First-principles data

evGW0 from r2SCAN gives KC6O3NH4 (space group P2_1/c) an evGW0 direct band gap of 4.52 eV.
r2SCAN predicts that AuTa (space group P4/mmm) has a magnetic moment of 0.00 μB per atom.
r2SCAN predicts that Ca2LaPt2 (space group R-3) has a modulus of rigidity of 19 GPa and an E-modulus of 52 GPa.
HSE06 gives Sr3SiO (space group Pnma) a calculated electronic band gap of 0.76 eV. Experimentally, it has an optical gap of 0.84 eV (from a Tauc plot for a direct gap, at room temperature, by diffuse reflectance, on a pressed powder).
r2SCAN predicts that ordered In0.5Al0.5Bi (space group I-42d) has a cell volume per atom of 35.2 Å³ per atom.
r2SCAN predicts that barium metaniobate (BaNb2O6) (space group P-31m) (spin-restricted) has a cell volume per atom of 15.6 Å³ per atom. When BaNb2O6 (P21/c) is measured, the volume is 13.86 Å³/atom (diffraction).
HSE06 gives ordered Mg0.5Cd0.5Se (space group P-4m2) a calculated min. direct gap of 2.49 eV.
r2SCAN gives Co8Ga3GeMn4 (space group R-3m) (remark: the magnetic order is undecided) a largest local moment of 3.02 μB, a magnetization of 1.15 T, a modulus of the electron spin polarization P(E_F) of 40 % and an E(lowest non-FM order) − E(FM) of 1 meV per magnetic atom.
r2SCAN+rVV10 gives the (11-2) facet of carbon tetrafluoride (CF4) (space group C2/c) a surface energy σ of 0.10 J m-2.
r2SCAN gives H4HfV (space group P4/mmm) a cell volume per atom of 7.7 Å³ per atom.
HSE06 gives MnO4Rh2 (space group Fd-3m) a calculated min. direct gap of 2.72 eV and a calculated energy gap including spin-orbit interaction of 2.70 eV.
r2SCAN gives ScTi3N4 (space group Cmmm) a cell volume per atom of 9.9 Å³ per atom.
r2SCAN+rVV10 gives the (10-13) surface of InGeTe3 (space group P-31m) a surface energy σ of 0.24 J m-2.
r2SCAN predicts that LaZnGa (space group P63/mmc) has a cell volume per atom of 23.5 Å³ per atom.
r2SCAN with independent particles and HSE06's gap predicts that BGGSe (BaGa2GeSe6) (space group P1) (gap: HSE06, wavelength: 589, thickness: 500) has a polarization-dependent absorption edge shift of 0.20 eV, an absorption coefficient at 589 nm of 0.00 per μm, a photovoltaic efficiency limit for an absorber thickness of 500 nm of 5.1 %, an ion-clamped dielectric constant within the independent-particle approximation (IPA) of 6.39 and an Abbe number (ν_d) of 8.9.
r2SCAN predicts that N8Y5Zr3 (space group R-3m) has a volumetric mass density of 6.39 g cm⁻³, a decomposition energy ΔE_d (compound minus competing phases) of 4 meV per atom, a cohesive energy per atom of 6.72 eV per atom and a density of states at the Fermi level of 0.21 per eV per atom.
r2SCAN gives Mg5Si2O8F2 (space group P21/c) a magnetic moment of 0.00 μB per atom.
the RPA on a second structure type (on r2SCAN's orbitals) predicts that CdSb2Sn (space group I-42d) has a random phase approximation (RPA) energy difference, α-NaFeO2-type minus given structure of 99 meV per atom and an absolute RPA energy difference from the α-NaFeO2-type structure of 99 meV per atom.
r2SCAN+U+rVV10 gives Ga2Ge2O12SnY2 (space group P-1) (spin-restricted) a volumetric mass density of 5.15 g cm⁻³.
G0W0 from HSE06 with spin-orbit coupling predicts that In2Te2Se (space group R-3m) has a signed inversion gap at the G0W0 level (negative when bands are inverted) of 0.20 eV and a G0W0 class margin of 0.20 eV.
r2SCAN predicts that Fe2MnAl (space group I4/mmm) (remark: not an altermagnet) has a spin polarisation of the current along its most favourable direction of 0.00 %, a max. AM spin splitting of 0.00 eV and an average altermagnetic (AM) splitting of opposite-spin bands of 0.000 eV.
r2SCAN gives AlBi2Ti4 (space group I4/mcm) a volumetric mass density of 7.40 g cm⁻³, a decomposition energy ΔE_d (compound minus competing phases) of -15 meV per atom, a cohesive energy per atom of 4.17 eV per atom and a density of states at the Fermi level of 0.52 per eV per atom.
r2SCAN gives the (211) facet of dihafnium nitride (Hf2N) (space group P4_2/mnm) a work function of 3.37 eV.
r2SCAN predicts that the (100) facet of AuCs3Pb4 (space group Pmmn) has a surface energy σ of 0.22 J m-2.